First-principles data

Within DFT-r2SCAN, Rh5Ir3 (space group Pmm2, no. 25) is found to have a C_abs/V of a small sphere in water (400–700 nm) of 6.4 μm²/μm³ and a C_abs/V of a small sphere in water (700–1350 nm) of 1.6 μm²/μm³.

Experiment gives NiS (R3m) a bulk modulus of 111 GPa (single crystal, single-crystal X-ray diffraction to 34.7 GPa). Within DFT-r2SCAN, millerite (NiS) (space group R3m) is found to have a bulk modulus B of 78 GPa.

Within DFT-r2SCAN, V2RhPd (space group P4/mmm) is found to have a Vzz at the V nucleus of 2.56 ×10²¹ V/m², an electric field gradient asymmetry η at the vanadium nucleus of 0.00, a magnitude of CQ(V) of 3.21 MHz, a highest V NQR frequency of 0.689 MHz, a Vzz at the Rh nucleus of 4.36 ×10²¹ V/m² and an electric field gradient asymmetry η at the rhodium nucleus of 0.00.

ScNi3Ge2 (space group P63/mmc) was studied in DFT-r2SCAN, where its mean Bader atomic volume of scandium equals 11.2 Å3, its mean Bader atomic volume of nickel equals 12.7 Å3 and its mean Bader atomic volume of germanium equals 16.9 Å3.

CrReO4 (space group C2/m) was studied in r²SCAN+U, where its reflectivity (450 nm) equals 28 %, its reflectivity (550 nm) equals 30 %, its reflectivity (633 nm) equals 32 % and its reflectivity (650 nm) equals 31 %.

Within DFT-r2SCAN, Na5ErMo4O16 (space group I4_1/a, no. 88) is found to have a formation energy from the elements of -2.4 eV atom⁻¹.

Within r²SCAN+rVV10, K6IBr5 (space group C2/m, no. 12) is found to have an electron band mass of 0.38 mₑ.

Within DFT-HSE06, Sr2HfO4 (space group Pbam, no. 55) is found to have a theoretical smallest direct gap of 5.00 eV, a theoretical band gap with SOC of 5.00 eV and a theoretical lowest direct bandgap including spin-orbit interaction of 5.00 eV.